crystal, space group, functional, average volume per atom [A^3/atom], experiment
YRuSi, "Pnma, no. 62", DFT-r2SCAN, 17.9, -
AlVO3, "R-3, no. 148", r2SCAN+U, 9.3, -
Sr2GaPaO6, "P21/c, no. 14", DFT-r2SCAN, 13.8, -
CeFeO3, "Pnma, no. 62", DFT-HSE06, 12.0, -
ScAl2SbTe6, "Pm, no. 6", r2SCAN+D3, 32.1, -
HgMn2Te2, I4/mmm, r2SCAN+rVV10, 29.2, -
CsMoSe2, Immm, DFT-r2SCAN, 33.9, -
CuB6S3, "C2/m, no. 12", DFT-PBE, 11.6, -
Pt2IrTe4, "R-3m, no. 166", r2SCAN+rVV10, 23.4, -
CsAlMo2O8, P-3m1, r2SCAN+U, 18.1, volume = 17.87 Å³/atom (diffraction)
Rb2Pb2Ge2O9, "Cmcm, no. 63", DFT-r2SCAN, 16.2, -
NiS2O7, "C2, no. 5", r2SCAN+U, 11.8, -
V2F5, C2, r2SCAN+U, 12.1, -
Ti2AsTe2, R-3m, r2SCAN+rVV10, 23.0, -
P2O5, "P21, no. 4", r2SCAN+rVV10, 13.4, "P2O5 (Pnma): volume = 11.50 Å³/atom (233 K, diffraction)"
HfTa4C5, "C2/m, no. 12", DFT-r2SCAN, 11.3, -
LiLuMo2O8, "I-4, no. 82", r2SCANh, 11.7, -
BaYSc2O5, "P4/mmm, no. 123", DFT-PBE, 14.3, -
VBO4, "I-4, no. 82", DFT-PBE, 15.3, -
Na3IrH4, I4/mmm, DFT-r2SCAN, 11.9, -
Sc3Ni3AlSi2, "P-62m, no. 189", DFT-r2SCAN, 15.0, -
Ti7W, "Im-3m, no. 229", DFT-r2SCAN, 17.1, -
Na2LiCuTe2, "Ibam, no. 72", DFT-PBE, 24.0, -
GdMgPd, "P-62m, no. 189", DFT-r2SCAN, 22.0, volume = 21.88 Å³/atom (diffraction)
BaMn(CO3)2, R-3m, r2SCAN+U, 12.9, -
ThPt2, Pnma, DFT-PBE, 21.4, -
LaBiThSe2, "Pnma, no. 62", r2SCAN+rVV10, 29.4, -
KCo2Te2, "I4/mmm, no. 139", DFT-r2SCAN, 25.2, -
Sr2NiMnO6, "R-3m, no. 166", DFT-r2SCAN, 11.4, -
Si3B3O9(BO3), P1, DFT-PBE, 27.5, -
Cs5Na4Ce3F18, "P1, no. 1", r2SCAN+U, 19.3, -
KSrBi, "P4/nmm, no. 129", r2SCAN+rVV10, 45.0, -